* (111) cuprite Cu2O surface, 9.8 Å thick film: SevenNet-l3i5 (machine-learned potential) surface energy σ 0.80 J m-2
* InGaTeSe [P2/m]: LDA (remark: doubtful: it includes the strain energy of another functional's geometry) ΔH_mix relative to InGaTe2 (P2/m) and InGaSe2 (P2/m) 34.76 meV per atom
* Mn4Cu [R-3m]: PBE (remark: doubtful: it includes the strain energy of another functional's geometry) enthalpy of formation 0.16 eV/atom
* WSTe [P-6m2], N atom occupying a S lattice site (N(S)), 1 out of 8: rev-vdW-DF2 lattice parameter a 3.315 Å, length of lattice vector c 13.26 Å, doped-site bond distance d_avg, averaged over the 3 nearest neighbours 2.050 Å, ΔV_atom/V_atom -1.695 %
* NaLiCu2O4 [P-1]: r2SCAN+D3(BJ)-ATM cell volume per atom 10.2 Å³/atom
* AgAuO [Cmme], neutral Ag-on-Au antisite (Ag(Au)), 24-atom supercell, elemental reference states: RPBE (remark: doubtful: it includes the strain energy of another functional's geometry) formation energy E_f -0.20 eV
* (11-20) Cd2AsCl surface [P3m1], 4.4 Å thick film: PBEsol VBM depth below vacuum 5.58 eV
* Li2CrO4 [Cmcm], neutral vacant Li site (Va(Li)) (6-fold site), 28-atom host supercell: r2SCAN+rVV10 maximum site-projected spin moment 0.153 μ_B
* Li2HfO3 [C2/m], (100) surface, 9.3 Å film: LDA VBM depth below vacuum 6.29 eV
* Y3AgAu2Mg3 [Amm2]: r2SCAN+rVV10 (remark: doubtful: it includes the strain energy of another functional's geometry) ΔH_mix relative to YAgMg (P-62m) and YAuMg (P-62m) -0.696 meV per atom
* ZrSnS2Se2 [P3m1], As atom occupying a S lattice site (As(S)) (next to 3 Sn), 1 out of 8: PBE+D3(BJ) lattice parameter a 3.727 Å, length of lattice vector c 11.87 Å, doped-site bond distance d_avg, averaged over the 3 nearest neighbours 2.704 Å, ΔV_atom/V_atom 0.085 %
* Sn2Re2AsS7 [Cm], middle pair: LDA (remark: doubtful: it includes the strain energy of another functional's geometry) pair interaction energy (negative = attractive) 0.152 eV
* Bi2SSeTe [R3m], freestanding sheet, N = 2 layers: HSE06@PBE theoretical smallest valence-to-conduction band gap at the same k-point 1.293 eV
* BaAl2B2O7 [R32]: HSE06 theoretical Eg 6.40 eV [experiment: optical gap 6.19 eV]
* Co3NiSi8 [Pm-3m]: PBEsol density of states N(E) averaged over approximately EF ± 0.4 eV 0.280 states/eV per atom
* TiIrSi2 [Pmn2_1]: PW91 density of states N(E) averaged over approximately EF ± 0.2 eV 0.529 states/eV per atom
* ilmenite NiTiO3 [R-3], (0001) surface, 13.8 Å film: PBEsol+U (remark: doubtful: it includes the strain energy of another functional's geometry) surface energy σ 2.09 J m-2
* r-BN [R3m], freestanding sheet, N = 2 layers: PBEsol theoretical Eg 4.38 eV [experiment: BN (R3m): optical gap 6.15 eV (film, 1 layer, 4 K, deep-UV reflectance contrast)]
* TaNbO5 [Pmm2], neutral Nb-on-Ta antisite (Nb(Ta)), 28-atom host supercell: PBE0@PBE theoretical maximum bandgap in the neighbourhood of the Fermi energy 4.684 eV, theoretical electronic gap between occupied and empty levels 4.684 eV
* (110) TiN surface, 8.9 Å thick film: vdW-DF (remark: doubtful: it includes the strain energy of another functional's geometry) surface energy σ 2.66 J m-2
* Sb2Se3, neutral vacant Se site (Va(Se)) (site 2 of 3) in a sheet, 30-atom host supercell: r2SCAN theoretical maximum bandgap in the neighbourhood of the Fermi energy 0.760 eV, theoretical electronic gap between occupied and empty levels 0.760 eV
* Bi2BrI3Cl2, freestanding sheet: MS2 (remark: doubtful: it includes the strain energy of another functional's geometry) ΔE_mix vs. isostructural 2D Bi2BrI5 and 2D Bi2BrCl5 4.545 meV per atom
* Ga2PN [C2/m]: r2SCAN density of states N(E) averaged over approximately EF ± 0.4 eV 0.052 states/eV per atom, ΔH_mix relative to GaP (R-3m) and GaN (R-3m) -24.86 meV per atom
* (101) HfWO4 surface [P4/mmm], 8.7 Å thick film: PBE work function 3.84 eV